When orthorhombic CuAu [Pmma] is calculated with DFT-r2SCAN, the formation enthalpy is -0.05 eV per atom. In experiments on CuAu (P4/mmm), the formation enthalpy is -17.99 kJ/mol (320 K, liquid tin solution calorimetry).

When orthorhombic TiNiSi [Pnma] is calculated with DFT-r2SCAN, the imaginary part of the dielectric constant due to interband transitions at 3 eV is 13 and the imaginary part of the dielectric constant due to interband transitions at 5 eV is 11.

We ran DFT-r2SCAN on CeMg3 [Fm-3m] and found that its cell volume per atom is 25.6 Å³ per atom. As measured, it has a volume of 25.78 Å³/atom (diffraction).

When HfTi2Ni3PdAs4 [Pm] is calculated with DFT-r2SCAN, the average Bader volume of Hf is 13.1 Å3, the average Bader volume of Ti is 10.4 Å3, the average Bader volume of Ni is 12.6 Å3, the average Bader volume of Pd is 17.4 Å3 and the average Bader volume of As is 20.1 Å3.